DFT results

According to r²SCAN, Zr incorporated on the Ta sublattice (ZrTa) in tetragonal TaWMo (space group #107) (on 1 of 9 sublattice sites) has a density of states within about 0.4 eV of the Fermi level of 0.441 states/eV per atom.
At the PBEsol level, the (100) orthorhombic RuIr3O8 surface (space group #65) (9.5 Å thick) shows a mean distance to the nearest neighbour of 1.947 Å, a distance between the film's outermost nuclei of 8.756 Å and a shortest distance between two atoms of 1.865 Å.
At the PBEsol level, a neutral Zr vacancy (14-fold site) in Zr2TiPtSi4 (space group Pm) (32-atom cell, from the pure elements) (remark: doubtful: it includes the strain energy of another functional's geometry) shows a formation energy of 3.5 eV.
According to PBE+D3(BJ), Sb incorporated on the Se sublattice (SbSe) in chalcopyrite silver gallium selenide (space group #122) (x_Sb = 6.25%) has a largest spin moment on one atom of 0.179 μB.
At the PBEsol level, half-Heusler TiCoAs shows a volume of 14 Å³/atom.
At the r²SCAN level, the (100) tetragonal Ti4NbN5 surface (space group #87) (6.8 Å thick) (remark: doubtful: it includes the strain energy of another functional's geometry) shows a surface energy of 2.0 J/m2.
At the PBE level, Cr incorporated on the Co sublattice (CrCo) in orthorhombic CoNiF4 (space group #65) (on 1 of 4 sublattice sites) shows a lattice constant a of 6.674 Å, a lattice constant b of 6.743 Å, a lattice constant c of 3.151 Å, a mean distance from the doped site to its 6 nearest neighbours of 1.969 Å and a change in volume per atom of 0.852 %.
At the WC level, cubic nickel diphosphide shows a calculated band gap of 0.0 eV. As measured, NiP2 (C2/c) has an optical gap of 0.73 eV (300 K, direct).
According to PBE, the (110) tetragonal Fe2CoPd surface (space group #123) (7.8 Å thick) has a density of states within about 0.2 eV of the Fermi level of 0.853 states/eV per atom, a spin polarisation near the Fermi level of -60.63 % and a largest spin moment on one atom of 2.980 μB.
At the PBE level, Mg incorporated on the Li sublattice (MgLi) (next to 6 Li, 3 P and 3 Sb) in trigonal Li3LaPSb (space group #156) (x_Mg = 8.33%) shows a lattice constant a of 4.424 Å, a lattice constant c of 7.220 Å, a mean distance from the doped site to its 12 nearest neighbours of 2.930 Å and a change in volume per atom of -0.363 %.
At the PBE level, the (100) orthorhombic In5P4As surface (space group #44) (4.2 Å thick) shows a mean distance to the nearest neighbour of 2.525 Å, a distance between the film's outermost nuclei of 3.016 Å and a shortest distance between two atoms of 2.510 Å.
According to PBE, the (110) rock-salt lutetium monoselenide surface (space group #225) (15.9 Å thick) has a work function of 3.4 eV.
According to PBE, orthorhombic AgCu2Sn (space group #31) has a density of states within about 0.4 eV of the Fermi level of 0.258 states/eV per atom.
At the rSCAN level, cubic ZnGeFe4O8 (space group #216) (remark: doubtful: it includes the strain energy of another functional's geometry) shows an energy of mixing from GeFe2O4 and ZnFe2O4 in the Fd-3m structure of -16.05 meV/atom.
At the PBEsol level, Ta incorporated on the Nb sublattice (TaNb) in spinel lithium zinc niobate (on 1 of 4 sublattice sites) shows a lattice constant a of 6.066 Å, a lattice constant c of 8.354 Å, a mean distance from the doped site to its 6 nearest neighbours of 2.002 Å and a change in volume per atom of 0.145 %.
At the PBEsol level, the (101) tetragonal KAlTe2 surface (space group #140) (5.3 Å thick) shows a mean distance to the nearest neighbour of 2.867 Å, a distance between the film's outermost nuclei of 3.575 Å and a shortest distance between two atoms of 2.626 Å.
At the PBE level, a neutral vanadium vacancy defect (Va_V) in cubic Rb4VS4 (space group #215) (36-atom supercell, elemental reference states) shows a formation energy of 1.5 eV.
At the vdW-DF2 level, the (111) face of cuprite (cuprous oxide) (4.9 Å thick) shows an ionization energy of 5.7 eV. In the lab, the (111) surface of Cu2O (Pn-3m) shows an ionisation energy of 5.54 eV (cuprite, simple cubic, (111) face, 300 K, photoemission with 6 eV laser light).
At the PBE level, a neutral N vacancy defect (VN) (next to 1 Al and 5 Sc) in monoclinic Sc4AlN5 (space group #12) (periodic cell with 30 atoms) shows a calculated widest gap near the Fermi level of 0.310 eV and a calculated gap between filled and empty levels of 0.000 eV.
At the LDA level, the (11-20) trigonal CoAuAl3 surface (space group #156) (4.1 Å thick) shows a work function of 4.8 eV.
According to PBE, the (001) clinopyroxene magnesium metagermanate surface (space group #15) (7.7 Å thick) has a calculated smallest direct gap of 1.703 eV. In the lab, bulk MgGeO3 (Pbca) shows an optical gap of 5.68 eV (polycrystal, 295 K, diffuse reflectance).
According to LDA, Pb incorporated on the In sublattice (PbIn) in trigonal InAl2P3 (space group #156) (-2.4% equibiaxial strain in (0001) ∥ cubic {111}, replacing 1 in every 4) (remark: doubtful: it includes the strain energy of another functional's geometry) has a substitution energy of 1.7 eV.
According to r²SCAN, a neutral Si vacancy defect (VSi) (next to 6 Ni and 3 Pd) in trigonal PdNiSi (space group #157) (periodic cell with 27 atoms) has a density of states within about 0.4 eV of the Fermi level of 0.420 states/eV per atom.
At the EAM (force field) level, the (111) face-centered cubic cobalt surface (16.2 Å thick) shows a surface energy of 2.3 J/m2. As measured, Co (Fm-3m) has a mean surface energy of 2.282 J/m² (high temperature, near melting point).